Computed values

crystal	space group	system	method	remark	result	observed
C₈H₂₂N₂O₂₀	#2	under an applied pressure of 3 GPa	DSH	-	theoretical min. direct gap 7.373 eV	C8H22N2O20 (P-1) at ambient pressure: optical gap = 4.01 eV
NbIrCo₂	#38	ε_[010] = +2%, uniaxial	optB88-vdW	-	DOS near EF (about ±0.2 eV) 0.847 states/eV per atom	-
ScGaCl₆	#5	-	DD-r2SCANH	-	theoretical min. direct gap 6.327 eV; median of the optical transition energies 12.03 eV	-
orthorhombic perovskite CaZrO₃	-	-	MACE-MPA-0 (machine-learned potential)	-	formation enthalpy -3.41 eV atom⁻¹	formation enthalpy = -1776 kJ/mol (powder, 298.15 K, hydrofluoric acid solution calorimetry)
Na₂BaNb₂O₇	#139	-	GW (G₀W₀@HSE06)	-	theoretical E_gap 3.40 eV	-
La₂NiPtO₆	#12	magnetic configuration: parallel	PBEsol+U	-	net magnetization 0.20 μ_B/atom	-
Sc₃BN₄	#44	-	HLE17	-	theoretical E_gap 2.24 eV	-
V3PtB4	Pmmm	+3% biaxial strain in the (001) plane	r2SCAN meta-GGA	-	maximum first-shell bond length around platinum 2.222 Å; out-of-plane strain normal to (001) -2.243 %	-
Pb₃O₄	#55	ε_[100] = -0.5%, uniaxial	r2SCAN+rVV10	-	theoretical min. direct gap 1.885 eV	-
V₂Pd₃Pt₃	#69	-	HSE06 hybrid DFT	-	volume per atom 14.8 Å³ per atom	-
LuMnRh₂	#47	-	DFT (PBEsol)	-	mass density 11.42 g/cm³; average nearest-neighbor distance ⟨dNN⟩ 2.741 Å; unit cell dimension a 3.334 Å; length of lattice vector b 4.352 Å; unit cell dimension c 4.368 Å; average nearest-neighbor distance at the 12-coordinate Lu site 2.857 Å	-
K2BaMnV2O8	P-3m1	+2% biaxial strain in the (11-20) plane	MACE-MPA-0 (machine-learned potential)	-	strain-induced change in total energy 3.979 meV per atom; average in-plane stress (tensile positive) 1.950 GPa	-
Ba2GeF8	C2/m	-	DFT (PBEsol)	doubtful	directionally averaged hole effective mass (harmonic mean) 2.720 m₀	-
Ta₃Mo₅	#123	-	HSE12s	-	volume per atom 16.2 Å³ per atom	-
C₆H₈O₅	#13	under an applied pressure of 3 GPa	MACE-MPA-0+D3(BJ) (machine-learned potential)	-	volume per atom 7.9 Å³ per atom	C6H8O5 (P2/c) at ambient pressure: volume = 8.54 Å³/atom (203 K, diffraction)
MnRh3Ga2	P-3m1	spins up-up-down-down	rev-vdW-DF2	-	max. atomic spin moment ms 3.569 μB	-
ordered PdSe₀.₅S₁.₅	#4	(001)-plane biaxial strain: -2.4%, cell clamped out of plane	M06-SX	-	theoretical min. direct gap 2.010 eV	-
CeIrAl₄Ga₂	#123	+6.75% shear deformation between [110] and [001]	rev-vdW-DF2	doubtful: the run may have ended in a false, metastable or unconverged electronic or spin state	DOS near EF (about ±0.2 eV) 0.707 states/eV per atom	-
Al₇P₄Sb₃	#146	ε_biax = -2% in the (112̄0) plane	SG4	-	directionally averaged hole effective mass (harmonic mean) 0.313 m₀	-
Nb₂SSeTe₂	#156	P3m1 configuration, 27% heteroatomic pairs	MACE-MPA-0 (machine-learned potential)	doubtful: it includes the strain energy of another functional's geometry	energy relative to the P3m1 ordering with 8% unlike pairs 8.436 meV per atom	-
BaHfAsPO₈	#8	-	DFT (PBEsol)	-	theoretical min. direct gap 4.390 eV	-
Al₂Y₃	#123	under an applied pressure of 6 GPa	r2SCAN meta-GGA	-	unit cell dimension a 3.502 Å; unit cell dimension c 19.01 Å; mass density 4.566 g/cm³; average nearest-neighbor distance ⟨dNN⟩ 3.084 Å; average nearest-neighbor distance at the 8-coordinate Al site 3.044 Å	Al2Y3 (phase not stated) at ambient pressure: density = 4.101 g/cm³ (X-ray density)
Cd3Zn2STe4	Cm	-	Stillinger-Weber (force field)	-	min. optical phonon freq. at Γ (imag. as negative) 57.53 cm-1	-
Sb6MoO12	R-3	-	DFT-LDA	doubtful	directionally averaged hole effective mass (harmonic mean) 1.236 m₀	-